Simulation summary

crystal & space group & case & method & remark & computed bandgap energy [eV] & lab value \\
\hline
Sc2InHf2N5 & R-3m & at 6 GPa & PBE & doubtful: the gap is so narrow that the bands may be crossed or inverted & 0.10 & - \\
1T-HfS2 & #164 & - & GW (G0W0@PBE) & - & 1.84 & band gap = 2.01 eV (CdI2-type layered hexagonal, single crystal, 300 K, optical absorption) \\
BiTaTe4 & #31 & - & HSE06 & - & 0.00 & - \\
Hf3Ta3BC5 & Cm & +1.6% biaxial strain in the (001) plane & vdW-DF-cx & - & 0.00 & - \\